formula, space group, system, observed, method, remark, result
Sn₂PtS₃Se₃, "P3m1, #156", uniaxial [11̄00] strain of -1%, -, HSE06+D3, -, calculated bandgap energy 0.97 eV
C₄H₈N₁₀O₈, "P1̄, #2", under 6 GPa, "C4H8N10O8 (P-1): a = 5.769, b = 7.321, c = 8.406 Å (single crystal, 296 K, single-crystal X-ray diffraction, on the paper's own axes)", r²SCAN+D3(BJ), -, lattice parameter a 5.511 Å; lattice constant b 6.834 Å; c 7.394 Å; volumetric mass density 2.259 g/cm³; mean distance to the closest neighbouring atom 1.194 Å; minimum distance from O to its nearest neighbors 1.220 Å
InGa₃P₂Sb₂, "Cmm2, #35", uniaxial [100] strain of -1.5%, -, PET-OMat-S (machine-learned potential), -, atomic volume 26.5 Å3/atom
MgScIn6, P4/mmm, -, -, DFT-PBEsol, -, atomic volume 22.9 Å3/atom
Rb₂Al₂BiAsH₂, "Pm, #6", -, -, DFT (r2SCAN), -, atomic volume 26.0 Å3/atom
Ti₃Cr₂N₄, "C2/m, #12", under 4 GPa, -, hybrid DFT (HSE06), -, electronic DOS in a window of about ±0.2 eV centered on the Fermi energy 0.232 states/eV per atom
Ca₂AsI, "P3m1, #156", +3.38% [0001]/[11̄00] shear strain, -, DFT (r2SCAN), -, mean distance to the closest neighbouring atom 2.977 Å; minimum distance from I to its nearest neighbors 3.150 Å; maximum first-shell bond length around iodine 3.300 Å
In6PAs5, C222, -, -, GFN1-xTB (tight binding), -, Debye temperature from elastic constants 184.4 K
Ge₃Si₂C, "P3m1, #156", -, -, PET-OMAD-S (machine-learned potential), -, frequency of the lowest Γ-point optical mode (negative values denote imaginary frequencies) 44.97 1/cm
yttrium gallium garnet (Y₃Ga₅O₁₂), "Ia3̄d, #230", -, -, SevenNet-0 (machine-learned potential), without LO-TO splitting, maximum zone-center phonon frequency (no LO-TO splitting) 694 1/cm
ScTaCoZn, P4mm, -, -, MS1, -, calculated bandgap energy 0.00 eV
Ti₄Fe, "I4/m, #87", -, -, SevenNet-0 (machine-learned potential), -, ΔHf -0.15 eV/atom
Heusler Co2MnGa, Fm-3m, -0.8% uniaxial strain along [110], "unstrained Co2MnGa (L21, Fm-3m): ordered moment 3 μB (for Mn)", DFT (r2SCAN), -, electronic DOS in a window of about ±0.2 eV centered on the Fermi energy 0.576 states/eV per atom; ⟨vF⟩ 2.305 10⁵ m/s; spin polarisation near the Fermi level 28.82 %; highest spin moment of any atom 2.833 Bohr magnetons
Sr₂GaP₂O₈F₂, "P2₁/c, #14", "(001) biaxial strain, ε∥ = +1.5%, ε⊥ = 0", -, DFT-PBEsol, without LO-TO splitting, maximum zone-center phonon frequency (no LO-TO splitting) 1035 1/cm
Cr₃Ga, "Pm3̄n, #223", -, volume 12.58 Å³/atom (diffraction), PET-OMat-S (machine-learned potential), -, atomic volume 12.1 Å3/atom
Mg₅Ni₆Al, "Immm, #71", -, -, EAM (force field), -, atomic volume 16.7 Å3/atom
K2NiF4-type La₂NiO₄, -, +5.4% [100]/[001] shear strain, "unstrained La2NiO4 (K2NiF4 type, I4/mmm): band gap 4.0 eV", hybrid DFT (HSE06), not the ground state; doubtful, calculated bandgap energy 1.13 eV
CdNiC2O6, R-3, -, -, hybrid DFT (HSE06), doubtful: it includes the strain energy of another functional's geometry, ΔHf -1.50 eV/atom
Co₂AuSn, "P4/mmm, #123", (100) plane strained biaxially by +2%, -, DFT (r2SCAN), -, electronic DOS in a window of about ±0.2 eV centered on the Fermi energy 0.600 states/eV per atom; ⟨vF⟩ 4.444 10⁵ m/s; spin polarisation near the Fermi level -46.21 %; highest spin moment of any atom 1.751 Bohr magnetons
Al₇N₅P₂, "I4̄m2, #119", -, -, PET-MAD-S 1.6 (machine-learned potential), -, frequency of the lowest Γ-point optical mode (negative values denote imaginary frequencies) 106.7 1/cm
triuranium octoxide (U₃O₈), "Cmmm, #65", relaxed from Cmmm, -, optB86b-vdW+U, -, magnetization M 0.18 μB/atom
TaW₈, "I4/mmm, #139", -, -, MACE-MPA-0 (machine-learned potential), -, atomic volume 16.2 Å3/atom
barium magnesium tungstate (Ba₂MgWO₆), "I4/mmm, #139", -, -, DFT (r2SCAN), -, calculated bandgap energy 3.28 eV
stannite CZTS, -, uniaxial [110] strain of +0.75%, -, r²SCAN+D3(BJ), -, calculated bandgap energy 0.41 eV